Compound, Space group, Case, Functional, Remark, Result, observed
Zr3Cu4Ga2, P-62m, -, SevenNet-0 (machine-learned potential), -, volume per atom 16.2 Å3/atom, -
In2S3, R-3c, +1.5% biaxial strain in the (11-20) plane, GGA-PBEsol, -, unit-cell parameter a 6.615 Å; cell parameter along the c axis 17.84 Å; calculated density 4.874 g cm⁻³; ⟨dNN⟩ 2.557 Å; minimum first-shell distance around S 2.550 Å; longest S–neighbour distance in the first coordination sphere 2.723 Å, "unstrained In2S3 (R-3c): a = 6.561, c = 17.57 Å (diffraction); unstrained In2S3 (β, I41/amd): density = 4.63 g/cm³ (300 K)"
fluorite-type MgF2, -, at 16 GPa, r²SCAN, -, volume per atom 8.9 Å3/atom, MgF2 (P42/mnm) at ambient pressure: volume = 10.73 Å³/atom (diffraction)
Pt6ZnIn, P4/mmm, -, GGA-PBEsol, -, density of states within about 0.2 eV of the Fermi energy 0.862 states/eV per atom, -
Rb2TeCl3Br3, R3m, +4.5% uniaxial strain along [11-20], LAK, -, hole conductivity effective mass (directional harmonic mean) 1.579 m_e, -
Ca2HfZrO6, P4/mmm, -, r²SCAN, doubtful, hole conductivity effective mass (directional harmonic mean) 1.317 m_e, -
ordered InP0.5As0.5, P3m1, "+3% biaxial strain in the (0001) plane, other dimensions held", GFN1-xTB (tight binding), -, lowest ω_opt(Γ) (< 0 if imaginary) 23.71 cm-1, -
rhombohedral LaAlO3, R-3c, +2% biaxial strain in the (11-20) plane, HSE06@PBE, -, computed minimum direct energy gap 5.285 eV, "unstrained LaAlO3 (perovskite, R-3c): band gap = 5.6 eV"
In3PSb2, I4/mmm, at 2 GPa, GGA-PBE, -, volume per atom 25.7 Å3/atom, -
w-AlN, -, -2% uniaxial strain along [0001], GGA-PBE, -, unit-cell parameter a 3.142 Å; cell parameter along the c axis 4.916 Å; calculated density 3.239 g cm⁻³; ⟨dNN⟩ 1.898 Å; minimum first-shell distance around Al 1.898 Å; longest Al–neighbour distance in the first coordination sphere 1.899 Å, "unstrained AlN (hexagonal, P63mc): density = 3.26 g/cm³ (theoretical); unstrained AlN (wurtzite, P63mc): a = 3.112 Å"
Li2CO3, P63/mcm, -, GGA-PBE, -, computed Eg 3.76 eV, "Li2CO3 (C2/c): optical gap = 7.5 eV (roughly, between 7.1 and 7.6 eV by the onset's assumed shape, at 295 K, by reflection electron energy loss spectroscopy)"
Ir2PtNiSi4, Pm, +3% uniaxial strain along [001], GGA-PBE, -, unit-cell parameter a 5.410 Å; unit-cell parameter b 3.433 Å; cell parameter along the c axis 6.192 Å; calculated density 10.84 g cm⁻³; ⟨dNN⟩ 2.403 Å; minimum first-shell distance around Pt 2.427 Å, -
Pb3Si, P-4m2, -, r²SCAN, -, ΔHf 0.33 eV/atom, -
BPTe4, I222, -, MACE-MPA-0 (machine-learned potential), doubtful: it includes the strain energy of another functional's geometry, ΔHf 0.26 eV/atom, -
ZrN, P-6m2, -, GGA-PBE, -, density of states within about 0.2 eV of the Fermi energy 0.771 states/eV per atom; mean carrier speed at the Fermi energy 3.086 10⁵ m/s; polycrystalline shear modulus in the Voigt-Reuss-Hill approximation 115.7 GPa; modulus of elasticity (Hill average) 295.9 GPa; single-crystal elastic constant C11 407.5 GPa; single-crystal elastic constant C12 140.6 GPa, "ZrN (Fm-3m): shear modulus = 160 GPa; ZrN (fcc, Fm-3m): Young's modulus = 510 GPa"
YScGaN3, P3m1, -1.2% biaxial strain in the (0001) plane, GW (G0W0 from PBE), -, computed Eg 1.46 eV, -